When 10H-silicon carbide in P3m1 (+2% uniaxial strain parallel to [1-100]) is calculated with GLLB-SC, the electron band mass is 0.48 m_0. Experiment gives unstrained SiC (phase not stated) an electron mass of 0.6 m_e (mean value). We ran PBEsol+U on rhombohedral HfMnO<sub>3</sub> in R3c (biaxial ε<sub>∥</sub> = -0.75%, (0001) plane) and found that its highest spin moment of any atom is 4.554 Bohr magnetons. When rocksalt tin selenide is calculated with DFT (PBEsol), the B<sub>0</sub> is 57 GPa. When SnSe (alpha-SnSe, GeS type, orthorhombic Pnma) is measured, the bulk modulus is 31.1 GPa (synchrotron powder XRD in DAC). We ran DFT (PBEsol) on rhombohedral MgO<sub>5</sub>Zn<sub>4</sub> in R-3m (biaxial ε<sub>∥</sub> = -1.5%, (0001) plane) and found that its atomic volume is 9.5 Å³ per atom. When trigonal SiSn<sub>7</sub> in P3m1 (biaxial ε<sub>∥</sub> = +1.5%, (10-10) plane) is calculated with DFT (PBEsol), the strain energy per atom is 4.018 meV/atom and the avg. in-plane stress (+ = tension) is 1.229 GPa. When tetragonal Al<sub>2</sub>In in I4/mmm is calculated with r²SCAN+rVV10 (remark: doubtful: it includes the strain energy of another functional's geometry), the ΔH<sub>f</sub> is 0.15 eV/atom. We ran DFT (PBEsol) on rhombohedral Al<sub>3</sub>GaO<sub>6</sub> in R3 (shear strain of +3% between the [11-20] and [1-100] directions) and found that its mean nearest-neighbour distance is 1.866 Å, its shortest center-to-vertex distance in the Ga coordination polyhedron is 1.897 Å and its longest Ga bond length in the first coordination shell is 2.123 Å. We ran GW (G0W0 from PBEsol) on α-lithium oxide (at 1.5 GPa) and found that its theoretical minimum vertical band gap is 8.088 eV. When monoclinic HfO<sub>8</sub>V<sub>3</sub> in Pm is calculated with DFT (PBEsol), the mean bond length between the V site and its 5 nearest neighbours is 1.862 Å. When rhombohedral C<sub>5</sub>Nb<sub>3</sub>Ta<sub>2</sub> in R-3m is calculated with PET-OMAD-S (machine-learned potential), the second-order elastic constant C<sub>44</sub> is 182.6 GPa, the ν (Hill average) is 0.286, the v<sub>L</sub> (polycrystal) is 6.695 km/s, the transverse sound velocity v<sub>t</sub> of the polycrystalline aggregate is 3.664 km/s and the θ<sub>D</sub> from the mean sound velocity is 547.0 K. We ran DFT (PBE) on Al2NP in R3m (+1% uniaxial strain along [1-100]) and found that its theoretical E<sub>gap</sub> is 0.00 eV. We ran DFT (PBE) on orthorhombic LaO<sub>6</sub>RbZr<sub>2</sub> in Amm2 (+2.4% biaxial (001) strain at constant perpendicular cell length) and found that its strain energy per atom is 16.54 meV/atom and its avg. in-plane stress (+ = tension) is 7.420 GPa. We ran MACE-MPA-0 (machine-learned potential) on cubic iron (Fe) in Fm-3m and found that its atomic volume is 10.3 Å³ per atom. As measured, Fe (Im-3m) has a volume of 11.64 Å³/atom (10 K, diffraction). When orthorhombic AsBiGaIn in Pmm2 is calculated with WC, the ΔH<sub>f</sub> is -0.05 eV/atom. We ran WC on an isolated sheet of PtS<sub>4</sub>Sn (in the unit cell of SnPtSe<sub>4</sub>) and found that its electron affinity χ is 4.89 eV. When CaGa2As2 in P21/c (on the lattice of BaGa2As2) is calculated with PBE0@PBE, the theoretical E<sub>gap</sub> is 1.92 eV. When TiNbCN in R3m is calculated with SCAN, the atomic volume is 10.4 Å³ per atom. We ran DFT (PBEsol) on Ba6SnSiO10 in I-42m (remark: doubtful) and found that its hole eff. mass (directional harmonic avg.) is 1.175 m_0. We ran DFT (r2SCAN) on Ir4SiGe3 in Pm (on the lattice of Ni4SiGe3) and found that its mean nearest-neighbour distance is 2.359 Å and its mean bond length between the Ir site and its 10 nearest neighbours is 2.546 Å. We ran DFT (r2SCAN) on hexagonal sodium antimonide in P6<sub>3</sub>/mmc and found that its theoretical E<sub>gap</sub> is 1.00 eV. When it is measured, the band gap is 1.1 eV (hexagonal, n-type photocathode). We ran DFT (PBE) on tetragonal La<sub>2</sub>O<sub>6</sub>PbTi in I4/m and found that its hole eff. mass (directional harmonic avg.) is 0.565 m_0. When Cs2CdSeSO6 in R3m is calculated with DFT-LDA, the electron band mass is 0.61 m_0. When monoclinic SnTe<sub>8</sub>TiZr<sub>2</sub> in P2/m (+1% uniaxial strain parallel to [100]) is calculated with PBE+D3(BJ), the atomic volume is 28.9 Å³ per atom. We ran DFT (PBEsol) on cubic silicon nitride (biaxial ε<sub>∥</sub> = +1.2%, (001) plane) and found that its theoretical E<sub>gap</sub> is 3.05 eV. Experiment gives unstrained Si3N4 (γ, spinel, Fd-3m) a band gap of 5.05 eV. We ran DFT (PBEsol) on hexagonal N<sub>2</sub>NbTa in P-6m2 (P-6m2 atomic arrangement with 62% mixed pairs) and found that its atomic volume is 10.6 Å³ per atom. When tetragonal NbO<sub>8</sub>Rb<sub>3</sub> in I-42m is calculated with DFT (PBEsol), the atomic volume is 16.5 Å³ per atom. We ran MEAM (force field) on FeNi2 in I4/mmm and found that its isotropic shear modulus μ (Hill approximation) is 70.00 GPa, its Hill Young's modulus E<sub>H</sub> is 185.7 GPa, its second-order elastic constant C<sub>11</sub> is 347.1 GPa, its second-order elastic constant C<sub>12</sub> is 78.78 GPa, its second-order elastic constant C<sub>13</sub> is 109.3 GPa and its second-order elastic constant C<sub>33</sub> is 311.4 GPa. We ran AM05 on cubic MgZn in Pm-3m (in the unit cell of AgZn) and found that its mean density of states in a window of roughly ±0.2 eV centred on E<sub>F</sub> is 0.293 states/eV per atom and its average Fermi velocity is 12.62 10⁵ m/s. When orthorhombic magnesium silicon phosphide (MgSiP<sub>2</sub>) in Pna2<sub>1</sub> is calculated with HSE03, the theoretical E<sub>gap</sub> is 2.38 eV. In experiments on MgSiP2 (chalcopyrite, I-42d), the band gap is 2.03 eV. When monoclinic CrHf<sub>3</sub>N<sub>4</sub> in C2/m is calculated with DFT (PBE) (remark: doubtful: it includes the strain energy of another functional's geometry), the ΔH<sub>f</sub> is -1.55 eV/atom. We ran PET-OMat-S (machine-learned potential) on orthorhombic Co<sub>2</sub>Ni<sub>5</sub> in Immm and found that its B<sub>0</sub> is 191 GPa. When cubic cesium lead bromide in Pm-3m (-1% uniaxial strain parallel to [110]) is calculated with CHGNet 0.3.0 (machine-learned potential), the min. optical phonon freq. at Γ (imag. as negative) is -25.80 cm⁻¹.